Task: estimate the HSE06 hybrid DFT result for orthorhombic perovskite BaTiO3 (+1.8% [001]/[010] shear strain).
Answer: mean distance to the nearest neighbour 2.046 Å, shortest distance from Ti to its first shell of neighbours 1.819 Å and longest distance from Ti to its first shell of neighbours 2.275 Å

Task: estimate the DFT (PBEsol) result for Ni2AuIn2 in No. 156 (at 8 gigapascals).
Answer: density of states within about 0.2 eV of the Fermi level 0.487 states/eV per atom

Task: estimate the SOGGA result for FePtSe in No. 164 (cell parameters taken from FeNiSe).
Answer: reflectance at 589 nm 60.42 %, refractive index at 589 nm 2.600, extinction coefficient at 589 nm 3.649, refractive index at 193 nm 1.715 and extinction coefficient at 193 nm 2.068

Task: estimate the DFT (PBEsol) result for Co4RhNiAl6 in Imm2 (+1% uniaxial strain along [001]).
Answer: longest distance from Rh to its first shell of neighbours 2.884 Å and mean transverse strain -0.270 %

Q: What does r2SCAN meta-GGA give for Ba3Sr2CdO6 in No. 5?
A: The calculated band gap is 2.86 eV.

Task: estimate the mBJ result for S in No. 14.
Answer: calculated smallest direct gap 3.367 eV

Task: estimate the DFT-LDA result for AlSH in P1 (remark: doubtful: it includes the strain energy of another functional's geometry).
Answer: energy of formation -0.64 eV/atom

Task: estimate the HSE12 result for fcc Xe in No. 225.
Answer: calculated band gap 7.76 eV
Experiment gives it a band gap of 9.27 eV (solid).

Q: What does SOGGA give for Y2FeC in No. 71?
A: The density of states within about 0.2 eV of the Fermi level is 0.801 states/eV per atom, the mean Fermi velocity is 2.927 10⁵ m/s, the spin polarisation near the Fermi level is 5.68 % and the largest spin moment on one atom is 0.885 μB.

Task: estimate the BEEF-vdW result for Pd2Ni12CuAg in Cmmm.
Answer: calculated band gap 0.00 eV

Task: estimate the DFT (PBEsol) result for NbMo2C2 in R-3m.
Answer: density of states within about 0.2 eV of the Fermi level 0.505 states/eV per atom, shear modulus (Hill average) 133.6 GPa, Young's modulus (Hill average) 348.5 GPa, elastic constant C11 529.2 GPa, elastic constant C12 164.5 GPa and elastic constant C13 197.7 GPa

Task: estimate the DFT-LDA result for HfPd in No. 129 ((110) in-plane biaxial strain of -1.5%).
Answer: density of states within about 0.2 eV of the Fermi level 0.836 states/eV per atom and mean Fermi velocity 2.776 10⁵ m/s

Q: What does DFT (PBEsol) give for Hf2MnNi3 in No. 166 (tetrahedral spin order)?
A: The mean distance to the nearest neighbour is 2.560 Å.

Q: What does MACE-MPA-0 (machine-learned potential) give for MnCrAl6 in No. 123?
A: The energy of formation is -0.18 eV/atom.

Q: What does HSE06+D3 give for CO2 in No. 136 (at 3 gigapascals) (remark: doubtful: two programs disagree under rVV10)?
A: The mean electron mass is 0.75 m_e.

Q: What does r2SCAN+rVV10 give for CHN5O3 in No. 9 ([001] axis strained by -2.4%, remaining dimensions unchanged)?
A: The hole mass (harmonic mean over directions) is 4.268 m_e.

Task: estimate the r2SCAN meta-GGA result for TaFe4Cd in No. 216.
Answer: density of states within about 0.2 eV of the Fermi level 0.866 states/eV per atom, spin polarisation near the Fermi level -38.69 %, shear modulus (Hill average) 88.49 GPa, Young's modulus (Hill average) 217.4 GPa, elastic constant C11 224.6 GPa and elastic constant C12 87.86 GPa

Task: estimate the MS2 result for LaCoO3 in No. 167.
Answer: volume 10.9 Å³/atom
Experimentally, LaCoO3 (Pm-3m) has a volume of 11.15 Å³/atom (diffraction).

Task: estimate the DFT (PBEsol) result for Mg2Y3Al in No. 164 (remark: without LO-TO splitting).
Answer: top optical phonon 242 cm-1

Task: estimate the DFT-LDA result for GeO2 in Pa-3.
Answer: volume 8.7 Å³/atom
In the lab, GeO2 (P42/mnm) shows a volume of 9.26 Å³/atom (diffraction).

Q: What does DFT-LDA give for Ti3MoSi2 in No. 42?
A: The density of states within about 0.2 eV of the Fermi level is 0.783 states/eV per atom.

Q: What does r2SCAN meta-GGA give for WNbPt2 in No. 65?
A: The energy of formation is -0.44 eV/atom.

Q: What does OFR2 give for Lu3Sc3P2As3Sb in Cm (remark: doubtful: it includes the strain energy of another functional's geometry)?
A: The energy of formation is -1.47 eV/atom.

Task: estimate the r2SCAN meta-GGA result for Zr8CoPd3 in P4/mmm (on the lattice of Ti8CoPd3).
Answer: density of states within about 0.4 eV of the Fermi level 0.652 states/eV per atom